Compound & Space group & System & Functional & Remark & Result & experimental value \\
\hline
HfO$_{6}$RuSr$_{2}$ & P4/mmm, no. 123 & (110) in-plane biaxial strain of -1.5% & GGA-PBE & - & computed band gap 0.0 eV & - \\
ZrSe2 & - & sheet, -2.4% uniaxial strain along a shortest lattice vector & GGA-PBEsol & - & lowest optical phonon at the zone centre (negative if imaginary) 92.08 cm⁻¹ & - \\
C$_{3}$Si$_{5}$ & P$\bar{4}$3m, no. 215 & (001) in-plane biaxial strain of +1.5% & PET-OMat-S (machine-learned potential) & - & lowest optical phonon at the zone centre (negative if imaginary) 252.0 cm⁻¹ & - \\
BaHfO$_{6}$SnTi & F$\bar{4}$3m, no. 216 & - & GGA-PBE & doubtful: it includes the strain energy of another functional's geometry & energy of formation -2.8 eV per atom & - \\
MoO$_{6}$W & P4mm, no. 99 & - & vdW-DF-cx & - & energy of formation -2.2 eV per atom & - \\
Al$_{5}$CoNi$_{2}$Ru & Pmm2, no. 25 & under an applied pressure of 4 GPa & GGA-PBEsol & - & density of states within about 0.2 eV of the Fermi level 0.790 states/eV per atom; spin polarisation near the Fermi level -14.72 % & - \\
BaO$_{6}$Ti$_{3}$ & R32, no. 155 & - & GGA-PBE & doubtful: it includes the strain energy of another functional's geometry & energy of formation -2.8 eV per atom & - \\
L12 AlFe$_{3}$ & - & - & r²SCAN & - & volume 12 Å³ per atom & - \\
L-FOSb & Pnma, no. 62 & - & PBE+D3(BJ) & doubtful & lattice constant c 5.485 Å & a = 8.873, b = 4.099, c = 5.483 Å (diffraction, on the paper's own axes) \\
H$_{4}$K$_{2}$Na$_{2}$S$_{3}$Se & Cm, no. 8 & +4.5% shear deformation between [100] and [010] & r²SCAN & doubtful & hole mass (harmonic mean over directions) 0.960 m_e & - \\
O$_{6}$Pb$_{2}$ScTa & Amm2, no. 38 & - & LAK & - & energy of formation -2.7 eV per atom & - \\
M'-type O$_{4}$TaY & - & (001) in-plane biaxial strain of -0.75% & GGA-PBEsol & - & lattice constant a 5.066 Å; lattice constant b 5.382 Å; lattice constant c 5.313 Å; density 7.706 g/cm³; mean distance to the nearest neighbour 1.975 Å; shortest distance from Ta to its first shell of neighbours 1.872 Å & O4TaY (M' monoclinic, P2/c): density = 7.55 g/cm³ (lightly doped phosphor); O4TaY (P2/c): a = 5.11, c = 5.292 Å (XRD, on the paper's own axes) \\
Ni$_{3}$PdPt$_{4}$ & P4mm, no. 99 & - & PET-OMat-S (machine-learned potential) & - & volume 14 Å³ per atom & - \\
Mo$_{2}$Nb$_{3}$W$_{2}$ & Fmm2, no. 42 & (001) in-plane biaxial strain of +2.25% & r²SCAN & - & longest distance from Nb to its first shell of neighbours 3.312 Å; strain normal to the (001) plane -2.545 % & - \\
Co$_{4}$MoTi & F$\bar{4}$3m, no. 216 & - & MACE-MPA-0 (machine-learned potential) & - & shear modulus (Hill average) 61.42 GPa; Young's modulus (Hill average) 164.9 GPa; elastic constant C11 243.3 GPa; elastic constant C12 140.4 GPa; elastic constant C44 69.16 GPa & - \\
NbW2CN2 & P3m1 & at 2 GPa & LDA & - & computed band gap 0.0 eV & - \\
Al$_{3}$Cu$_{3}$Ir$_{2}$ & P$\bar{6}$m2, no. 187 & - & MACE-MPA-0 (machine-learned potential) & - & volume 15 Å³ per atom & - \\
Sb$_{2}$SeTe$_{2}$ & - & sheet & GGA-PBE & without LO-TO splitting & top optical phonon 178 cm⁻¹ & - \\
FeNiPt$_{2}$ & P4/mmm, no. 123 & - & GGA-PBE & doubtful: it includes the strain energy of another functional's geometry & energy of formation -0.2 eV per atom & - \\
wurtzite InP & P6$_{3}$mc, no. 186 & uniaxial strain ∥ [0001]: -1% & PBE+D3(BJ) & doubtful & mean electronic relative permittivity 11.18 & unstrained InP (F-43m): electronic permittivity = 9.6 (table mostly at 300 K) \\
Ge$_{4}$S$_{3}$Se & - & sheet & HSE06 & - & computed band gap 1.8 eV & - \\
AuCdSi & Fmmm, no. 69 & - & GGA-PBEsol & - & energy of formation 0.1 eV per atom & - \\
RbB3C5 & Amm2 & - & GGA-PBEsol & - & volume 15 Å³ per atom & - \\
Mg$_{2}$SSe & P3m1, no. 156 & - & GGA-PBE & - & volume 25 Å³ per atom & - \\
Co$_{3}$FePt$_{2}$ & P3m1, no. 156 & - & PET-OMat-S (machine-learned potential) & - & lowest optical phonon at the zone centre (negative if imaginary) 17.21 cm⁻¹ & - \\
Bi$_{2}$GaInO$_{6}$ & P$\bar{6}$m2, no. 187 & in the Lu$_{2}$InGaO$_{6}$ lattice & PBE+D3(BJ) & - & computed smallest direct gap 2.090 eV & - \\
2H-GaP & - & uniaxial strain ∥ [11$\bar{2}$0]: +0.5% & GGA-PBEsol & without LO-TO splitting & top optical phonon 366 cm⁻¹ & unstrained GaP (zinc blende, F-43m): highest zone-centre phonon = 367 cm⁻¹ (Raman spectroscopy) \\
O3-NaO$_{2}$Sc & R$\bar{3}$m, no. 166 & uniaxial strain ∥ [0001]: -2.4% & GGA-PBE & - & lattice constant a 3.194 Å; lattice constant c 16.04 Å; density 3.513 g/cm³; mean distance to the nearest neighbour 2.216 Å; shortest distance from O to its first shell of neighbours 2.147 Å; longest distance from O to its first shell of neighbours 2.147 Å & unstrained NaO2Sc (R-3m): a = 3.166, c = 16.27 Å (diffraction) \\
FeMnO$_{8}$Ti$_{4}$ & F$\bar{4}$3m, no. 216 & - & PBE+U & - & density of states within about 0.4 eV of the Fermi level 0.618 states/eV per atom; spin polarisation near the Fermi level -35.67 %; largest spin moment on one atom 4.413 μB & - \\
ClNa & - & - & LDA & - & static permittivity 5 & static permittivity = 5.9 (rocksalt, at 1 kHz) \\
Se$_{2}$Ta & P6$_{3}$/mmc, no. 194 & - & r2SCAN+rVV10 & - & density of states within about 0.2 eV of the Fermi level 0.772 states/eV per atom & - \\
In4Al2P5Sb & Pm & - & HSE06@PBE & - & computed band gap 1.0 eV & - \\